Simulation summary

Crystal  Symmetry  System  observed  Theory  Remark  Theoretical minimum direct energy gap [eV]
BaAlSnH (barium aluminum tin hydride)  -  (112̄0) thin film, roughly 11 angstroms thick, using the ordered phase's crystallographic axes, outermost hydrogen atoms replaced by chlorine  -  HISS  -  1.026
Cs3GaF6  R-3  (11-20) surface, 10.1 Å film  -  DFT-HSE06  doubtful: the cells may differ in a second way, such as a distortion that only some of them made, so their differences needn't come from the stated change  7.179
NaCd₄P₃ (sodium cadmium phosphide)  R3̄m  -  -  sX-LDA  -  0.326
Bi2 Cl1 In1 S4(010)  C2/m  7.8 Å thick layer  -  r2SCAN+rVV10  -  2.646
ZrSnS₄ (zirconium tin sulfide)  Pmc2₁  two-dimensional structure, 1 monolayer  -  GW (G₀W₀@r2SCAN)  -  2.582
scheelite LaNbO₄  -  -  LaNbO4 (monoclinic fergusonite, C2/c): band gap = 4.35 eV (powder, UV-vis diffuse reflectance)  DFT-HSE06  -  5.940
Cs2 I6 Po1(111)  Fm3̄m  13.5 Å thick layer  -  HSEsol  -  2.564
Cd3 Se2 Te3 Zn2  Imm2  -  -  HISS  -  1.792
Cu1 Sb1 Se3 Sn1(110)  P2₁/m  10.7 Å thick layer  -  HISS  -  1.502
CsNa₂H₃ (cesium sodium hydride)  Immm  (100)-oriented surface, 8.2 Å thick layer  -  DFT-r2SCAN  -  3.680
In1 Sb1 Sn1 Te4  R3m  two-dimensional structure, 1 monolayer  -  DFT-HSE06  -  1.075
Cl1 Na1 O2  C2/c  -  -  DFT-r2SCAN  -  2.947
Mg2 Se1 Te1  P3m1  -  -  DFT-HSE06  -  2.646
PtSe₂ (platinum selenide)  R3̄m  two-dimensional structure, 2 ML  -  vdW-DF  -  1.264
Ga1 K1 Po2(101)  I4/mcm  8.2 Å thick layer  -  HSE12  -  2.134
BeCd₂O₃ (beryllium cadmium oxide)  Cmc2₁  (110)-oriented surface, 15.0 Å thick layer  -  DFT-HSE06  -  1.870